Simulation summary

We ran DFT-r2SCAN on Pb2AlYMg in P3m1 (remark: without LO-TO splitting) and found that its ω_max(Γ) is 239 cm⁻¹.
When In6P3Sb2As in C2/m is calculated with PET-OMat-S (machine-learned potential), the transverse wave speed c_T in a polycrystalline solid is 1.917 km/s and the θ_D from elastic constants is 221.0 K.
We ran GFN1-xTB (tight binding) on Ti3SO5 in P31m and found that its frequency of the lowest Γ-point optical mode (negative values denote imaginary frequencies) is -158.1 cm⁻¹.
When Co2LaSiAs in I4mm is calculated with r2SCAN+rVV10, the cell volume per atom is 16.4 Å³ per atom.
When thortveitite-type Sc2Ge2O7 in C2/m (-1.5% biaxial strain in the (100) plane) is calculated with MS1, the calculated smallest direct gap is 5.026 eV.
When CuZnIrTi in F-43m is calculated with vdW-DF2, the mean density of states in a window of roughly ±0.2 eV centred on E_F is 1.001 states/eV per atom and the mean Fermi speed is 3.114 10⁵ m/s.
We ran PET-OMAD-S (machine-learned potential) on AlIn3P2As2 in Cmm2 and found that its cell volume per atom is 25.4 Å³ per atom.
When Sn3PO4F3 in R3 is calculated with DFT-PBEsol, the frequency of the lowest Γ-point optical mode (negative values denote imaginary frequencies) is 63.84 cm⁻¹, the mean high-frequency relative permittivity is 3.676, the directionally averaged long-wavelength refractive index is 1.917 and the optical birefringence (extraordinary minus ordinary) is 0.000. In the lab, it shows a size of the birefringence of 0.027 (at 546 nm, polarizing microscope with Berek compensator).